DFT results

Task: estimate the r2SCAN meta-GGA result for Ni6Ge2B in P-62m.
Answer: V/N 11 A^3/atom

Q: What does optB86b-vdW give for monoclinic AgS in C2/m, #12?
A: The ΔH_f is 0.1 eV/atom.

Measurements on GaS (P63/mmc) find a band gap of 2.59 eV (hexagonal, indirect).
Task: estimate the HSE06 hybrid DFT result for beta-gallium monosulfide in P6₃/mmc, #194.
Answer: calculated energy band gap 2.4 eV

Task: estimate the isotropic Eliashberg theory in PBEsol result for tetragonal CdSc₈S₄ in I4/m, #87.
Answer: T_c (isotropic Migdal–Eliashberg) 0.2 K

Q: What does r2SCAN meta-GGA give for monoclinic Sr₃Ni₄As₄ in C2/m, #12?
A: The calculated density is 6.21 g/cm^3, the energy relative to competing phases is 42 meV per atom, the cohesive energy is 4.00 eV/atom and the N(E_F) is 0.61 per eV per atom.

Task: estimate the r2SCAN meta-GGA result for trigonal YZrNi₂P₂ in P-3m1, #164.
Answer: ΔH_f -1.3 eV/atom

Task: estimate the r2SCAN+rVV10 result for HgCd2Se3 in Cc.
Answer: calculated density 6.41 g/cm^3, energy relative to competing phases 12 meV per atom and cohesive energy 2.47 eV/atom

In experiments on CaZnSn (P63mc), the volume is 23.86 Å³/atom (diffraction).
Task: estimate the rev-vdW-DF2 result for CaZnSn in P63/mmc.
Answer: V/N 24 A^3/atom

Q: What does r2SCAN+rVV10 give for hexagonal Ca₆Zn₂In in P-62m, #189?
A: The ΔH_f is -0.2 eV/atom.

Q: What does HSE06 hybrid DFT give for Lu2Mn2O7 in Fd-3m?
A: The calculated direct gap E_g^dir is 2.80 eV.

Q: What does derived from AMSET without the carriers' screening of phonons (r2SCAN's bands fitted to HSE06's, with spin-orbit coupling), and from the phonons' Boltzmann equation (r2SCAN) give for orthorhombic MgCd₂O₃ in Cmc2₁, #36?
A: The ZT_max (p-type, T = 900 K, κ_ph scaled from 300 K) is 0.111.

Q: What does HSE06 hybrid DFT give for tetragonal Zr₃SiO₈ in I-42m, #121?
A: The calculated direct gap E_g^dir is 5.86 eV and the calculated band gap including spin-orbit coupling is 5.65 eV.

As measured, AgGaSnSe4 (tetragonal) has a band gap of 1.7 eV.
Task: estimate the an optimally tuned hybrid with spin-orbit coupling result for tetragonal AgGaSnSe₄ in I-4, #82.
Answer: calculated energy band gap 2.0 eV

Task: estimate the r2SCAN meta-GGA result for PtInGe in F-43m.
Answer: bulk modulus B 117 GPa

Task: estimate the phonons at Γ and the response to a field (r2SCAN+U) result for orthorhombic SrSCl in Immm, #71.
Answer: static dielectric constant ε_s (AMSET input) 6.5 and effective polar optical phonon energy ħω_po 29 meV

Q: What does r2SCAN+rVV10, for the best-conducting or the mean polarisation give for tetragonal Mn₂Al in I4/mmm, #139 (remark: above a zero of ε1 at 2.21 eV that is too damped to count)?
A: The lowest plasmon energy for the most conductive or the average polarisation is 16.44 eV.

Task: estimate the r2SCAN+rVV10 result for the (001) surface of InSbTe3 in P21/m.
Answer: work function Φ 5.1 eV

Q: What does MPB, on r2SCAN with the gap of HSE06 give for orthorhombic NaLaSiO₄ in Pnma, #62?
A: The lower wavelength bound of a waveguide's anomalous-dispersion regime is 605 nm.

Task: estimate the Boltzmann equation in the hybrid HSE06 result for monoclinic Au₃SnAs₇ in P2₁/m, #11 (remark: without scattering by electrons; metallic, and in good metals electrons carry most of the heat; the lattice part leaves out scattering by electrons, so may be too high).
Answer: κ_L,max/κ_L,min (HSE06, 300 K) 1.23, phonon thermal conductivity κ_ph at 300 K in the direction of poorest heat conduction, calculated with HSE06 1.37 W m⁻¹ K⁻¹ and mean phonon thermal conductivity at 300 K from Boltzmann transport with the HSE06 hybrid functional 1.56 W m⁻¹ K⁻¹

Task: estimate the r2SCAN meta-GGA result for defect chalcopyrite HgGa2S4 in I-4.
Answer: total magnetic moment per atom 0.0 μ_B/atom

Q: What does r2SCAN+rVV10 give for orthorhombic BiInSe in Pnma, #62?
A: The ΔH_f is -0.5 eV/atom.

Task: estimate the r2SCAN+rVV10 result for the (101) surface of TlIn5S6 in P21/m.
Answer: ionisation energy 5.6 eV

Task: estimate the an independent-particle absorption spectrum (r2SCAN, shifted to HSE06's gap) result for triclinic AuSeO₃ in P-1, #2.
Answer: calculated absorption onset relative to the band gap 0.29 eV, 589 nm birefringence 0.431 and RI at 589 nm 2.25

Q: What does HSE06 hybrid DFT give for SrLa2O4 in Fd-3m (temperature: 600)?
A: The lattice part of the thermal conductivity parallel to c at 600 K (Boltzmann transport theory, HSE06 hybrid DFT) is 3.80 W m⁻¹ K⁻¹.